At the r2SCAN+U level, CoThBr6 in R3 (remark: the magnetic order is undecided) shows a largest atomic moment of 2.68 μB, a magnetisation of 0.13 T and a lead of parallel spins over the best other order of 0.0 meV per magnetic atom. At the r2SCAN+U+rVV10 level, CuTiCl6 in P-421m (remark: the magnetic order is undecided) shows a largest atomic moment of 0.56 μB, a magnetisation of 0.05 T, a size of the spin polarisation at Fermi level of 100 % and a lead of parallel spins over the best other order of 0.0 meV per magnetic atom. At the r2SCAN meta-GGA level, CmVO₄ in I4₁/amd shows a largest atomic moment of 6.44 μB, a magnetisation of 0.00 T and a lead of parallel spins over the best other order of -12 meV per magnetic atom. In the lab, MnPd3 (long-period Cu3Au-type superlattice, I4/mmm) shows an ordered moment of 4.1 μB (powder, for Mn, neutron diffraction). According to DFT (PBE), MnPd3 in P63/mmc has a largest atomic moment of 3.93 μB, a magnetisation of 0.00 T, a size of the spin polarisation at Fermi level of 0.0 % and a lead of parallel spins over the best other order of -10 meV per magnetic atom. According to r2SCAN+rVV10, ordered Cs₀.₅Rb₀.₅TcCl₃ in Fm-3m has a largest atomic moment of 3.54 μB, a magnetisation of 0.00 T and a lead of parallel spins over the best other order of -295 meV per magnetic atom. At the r2SCAN+U level, TcCrFeMnO₆ in R3 shows a largest atomic moment of 4.08 μB and a lead of parallel spins over the best other order of -149.5 meV per magnetic atom. Experiment gives WCr2O6 (P42/mnm) an ordered moment of 2.14 μB (for Cr, 4.2 K). At the r2SCAN+U level, WCr₂O₆ in P312 shows a largest atomic moment of 2.50 μB, a magnetisation of 0.76 T and a lead of parallel spins over the best other order of 6.5 meV per magnetic atom. According to r2SCAN meta-GGA, vanadium(III) fluoride (VF₃) in Im-3 has a largest atomic moment of 1.55 μB, a magnetisation of 0.45 T and a lead of parallel spins over the best other order of 8 meV per magnetic atom. According to r2SCAN+U, LiMnGaF7 in Cc (remark: the magnetic order is undecided) has a largest atomic moment of 3.28 μB, a magnetisation of 0.43 T and a lead of parallel spins over the best other order of 0.0 meV per magnetic atom. At the DFT (PBE) level, MnV2O5 in Cmcm shows a largest atomic moment of 3.84 μB, a magnetisation of 0.00 T and a lead of parallel spins over the best other order of -30 meV per magnetic atom. At the r2SCAN meta-GGA level, BeOs₂USi in P4/nmm shows a largest atomic moment of 1.97 μB, a magnetisation of 0.31 T, a size of the spin polarisation at Fermi level of 46 % and a lead of parallel spins over the best other order of 53.8 meV per magnetic atom. According to r2SCAN meta-GGA, NiAs-type cobalt(II) selenide has a largest atomic moment of 1.53 μB, a magnetisation of 0.52 T, a size of the spin polarisation at Fermi level of 6 % and a lead of parallel spins over the best other order of 12.8 meV per magnetic atom. At the r2SCAN+U level, ScMn₂LiO₄ in Cmmm shows a largest atomic moment of 4.22 μB, a magnetisation of 0.00 T and a lead of parallel spins over the best other order of -66 meV per magnetic atom. According to r2SCAN meta-GGA, FeHf₆Te₂ in P-62m (remark: the magnetic order is undecided) has a largest atomic moment of 1.21 μB, a magnetisation of 0.04 T, a size of the spin polarisation at Fermi level of 9 % and a lead of parallel spins over the best other order of 8 meV per magnetic atom. According to r2SCAN+U, V3O7 in P1 has a largest atomic moment of 0.65 μB, a magnetisation of 0.00 T and a lead of parallel spins over the best other order of -2 meV per magnetic atom. At the r2SCAN+U+rVV10 level, MnMoBr6 in R3 shows a largest atomic moment of 4.31 μB, a magnetisation of 0.37 T, a size of the spin polarisation at Fermi level of 100 % and a lead of parallel spins over the best other order of 4 meV per magnetic atom. At the r2SCAN+U level, Mn₂Na₇Cl₉F₂ in Immm shows a largest atomic moment of 4.21 μB, a magnetisation of 0.00 T and a lead of parallel spins over the best other order of -17 meV per magnetic atom. According to r2SCAN meta-GGA, Fe₂CaSe₄ in I422 has a largest atomic moment of 3.36 μB, a magnetisation of 0.00 T and a lead of parallel spins over the best other order of -524 meV per magnetic atom. At the r2SCAN meta-GGA level, ThMnN₂ in P3₁21 shows a largest atomic moment of 2.96 μB, a magnetisation of 0.00 T and a lead of parallel spins over the best other order of -350.9 meV per magnetic atom. At the r2SCAN meta-GGA level, Mn₄KAsSe₃ in Cmcm shows a largest atomic moment of 4.02 μB, a magnetisation of 0.00 T and a lead of parallel spins over the best other order of -426 meV per magnetic atom. As measured, Mn3Ca2O8 (C2/m) has an ordered moment of 2.5 μB (for Mn, 4 K, neutron powder diffraction). At the r2SCAN meta-GGA level, Mn₃Ca₂O₈ in C2/m shows a largest atomic moment of 2.51 μB, a magnetisation of 0.00 T and a lead of parallel spins over the best other order of -11 meV per magnetic atom. At the r2SCAN+U+rVV10 level, potassium tetrachlorochromate(II) (K₂CrCl₄) in Cmce (remark: the magnetic order is undecided) shows a largest atomic moment of 3.45 μB, a magnetisation of 0.25 T and a lead of parallel spins over the best other order of 0.0 meV per magnetic atom. As measured, MnNaP (P4/nmm) has an ordered moment of 3.65 μB (PbFCl type, for Mn, extrapolated to 0 K). At the r2SCAN+rVV10 level, MnNaP in P4/nmm shows a largest atomic moment of 3.73 μB, a magnetisation of 0.00 T and a lead of parallel spins over the best other order of -546.1 meV per magnetic atom. At the r2SCAN meta-GGA level, CoBa₂SbO₆ in P4/mmm shows a largest atomic moment of 2.87 μB, a magnetisation of 0.00 T and a lead of parallel spins over the best other order of -172 meV per magnetic atom.